Computed values

V2CoNi3 in P4/mmm, No. 123 / HSE06 (remark: doubtful: the cell isn't fully relaxed) / density of states N(E) averaged over approximately E_F ± 0.2 eV: 0.502 states/eV per atom / spin polarisation in the vicinity of the Fermi level: -3.30 % / max. atomic spin moment m_s: 2.194 Bohr magnetons
VMo2Se6 in P-31m, No. 162 / rVV10 / density of states N(E) averaged over approximately E_F ± 0.2 eV: 0.403 states/eV per atom
MoRhNi2 in P4/mmm, No. 123 / v2-sregTM / density of states N(E) averaged over approximately E_F ± 0.2 eV: 1.038 states/eV per atom / average v_F: 2.648 10⁵ m/s / spin polarisation in the vicinity of the Fermi level: 23.38 % / max. atomic spin moment m_s: 0.535 Bohr magnetons
CrRhAs in P-62m, No. 189, ferromagnetic alignment / WC / density of states N(E) averaged over approximately E_F ± 0.2 eV: 0.944 states/eV per atom / spin polarisation in the vicinity of the Fermi level: 28.62 % / max. atomic spin moment m_s: 3.181 Bohr magnetons [experiment: CrRhAs (P-62m): ordered moment = 2.21 μB (for Cr, 3.5 K, neutron powder diffraction)]
ZrMoS2Te2 in P-6m2, No. 187, fixed TiMoS2Te2 cell / SCAN / density of states N(E) averaged over approximately E_F ± 0.2 eV: 0.717 states/eV per atom
CoRuCuAl2 in P4mm, No. 99, [001], [100] shear strain component = +5.4% / r2SCAN+rVV10 / density of states N(E) averaged over approximately E_F ± 0.2 eV: 0.648 states/eV per atom / E_strain: 15.60 meV per atom / shear stress σ_s: 7.559 GPa
Mo2Si in P-31m, No. 162, biaxially strained by +1.5% in the (0001) plane, cell otherwise fixed / PBEsol / density of states N(E) averaged over approximately E_F ± 0.2 eV: 0.459 states/eV per atom / E_strain: 7.507 meV per atom / average in-plane stress (σ_xx + σ_yy)/2 (tensile > 0): 4.775 GPa
Ag7Cu2 in I4/mmm / r²SCAN / density of states N(E) averaged over approximately E_F ± 0.2 eV: 0.262 states/eV per atom